crystal  symmetry  method  remark  result  experiment
Cs2NaPbBr2Cl4  No. 139  r2SCAN meta-GGA  -  magnetic moment 0.00 μB/atom  -
Li3Sb(BO3)2  No. 14  r2SCAN meta-GGA  -  calculated least direct gap 2.86 eV  -
Cs2CdVBr6  No. 225  r2SCAN+U+rVV10  -  density 4.77 g/cm³; energy above competing phases 46 meV/atom  -
BaPtHI  No. 160  HSE06 hybrid DFT  -  calculated band gap 3.77 eV  -
α-YAl3  -  r2SCAN meta-GGA  -  resistivity at 300 K 15.7 μΩ cm  -
CdBrCl  No. 160  HSE06 hybrid DFT  -  calculated least direct gap 4.24 eV  -
La2RhN3  No. 71  r2SCAN+rVV10  -  density 7.65 g/cm³; cohesive energy 5.94 eV/atom; states at Fermi level 0.368 per eV per atom  -
ThOS  No. 129  r2SCAN meta-GGA  -  volume 17.9 Å³/atom  volume 17.66 Å³/atom (diffraction)
NaBiNb2S4  No. 166  r2SCAN+rVV10  -  volume 19.6 Å³/atom  -
La4Ti3O12  No. 148  r2SCAN meta-GGA  without LO-TO splitting  highest zone-center phonon 756 cm-1  -
BaP2TeO8  No. 12  r2SCAN meta-GGA  -  density 4.21 g/cm³; energy above competing phases 49 meV/atom; cohesive energy 5.10 eV/atom  -
MgBe2Cl6  P21/c  HSE06 hybrid DFT  -  calculated least direct gap 6.61 eV  -
Mg3Ti2B10  Cmmm  r2SCAN meta-GGA  -  density 3.39 g/cm³; energy above competing phases 49 meV/atom; cohesive energy 5.60 eV/atom; states at Fermi level 0.23 per eV per atom  -
langasite-type Ba3Ga3TaSi2O14  -  r2SCAN meta-GGA  -  formation energy -2.91 eV/atom  -
CsRbSeO3  P-3m1  r2SCAN meta-GGA  -  highest vibration at Γ, without the longitudinal shift 810 cm⁻¹; strongest Raman line between 120 and 400 cm⁻¹ 345 cm⁻¹; scattering efficiency of the strongest Raman line between 120 and 400 cm⁻¹ 32.6 10⁻⁹ per cm and steradian; scattering efficiency of all the Raman lines between 120 and 400 cm⁻¹, longitudinal ones aside 32.6 10⁻⁹ per cm and steradian; share of the strongest Raman line between 120 and 400 cm⁻¹ in the spectrum's area 17 %  -
Li4CdB4  No. 164  r2SCAN meta-GGA  -  logarithmic mean energy of the phonons that couple in r2SCAN 43.0 meV; London penetration depth without defects in r2SCAN 53 nm; coherence length without defects in r2SCAN 292 nm; spread of the superconducting gap over the Fermi surface in r2SCAN 209 %; product of λ and the phonons' mean square energy in r2SCAN 2095 meV²; thermodynamic critical field at 0 K 17 mT  -
TlNbWO6  No. 160  r2SCAN meta-GGA  -  magnetic moment 0.00 μB/atom  -
Na3RhF6  No. 225  r2SCAN+rVV10  -  lowest optical vibration at Γ -141 cm⁻¹; highest vibration at Γ, with the longitudinal shift 647 cm⁻¹  -
In2TiOF4  Pnma  r2SCAN+rVV10  -  density 4.79 g/cm³; energy above competing phases 41 meV/atom; cohesive energy 4.78 eV/atom  -
Ni2TiTe2  No. 164  DFT (PBE)  -  volume 21.9 Å³/atom  -
ScRh2B2  No. 144  r2SCAN meta-GGA  -  magnetic moment 0.00 μB/atom  -
LiPdCu4  No. 123  r2SCAN meta-GGA  -  density 8.44 g/cm³; energy above competing phases 5 meV/atom; cohesive energy 3.68 eV/atom; states at Fermi level 0.27 per eV per atom  -
ordered CuIn0.5Ga0.5O2  No. 166  HSE06 hybrid DFT  -  volume 12.3 Å³/atom  -
LiBi3S5  C2/m  r2SCAN+rVV10  -  volume 23.9 Å³/atom  -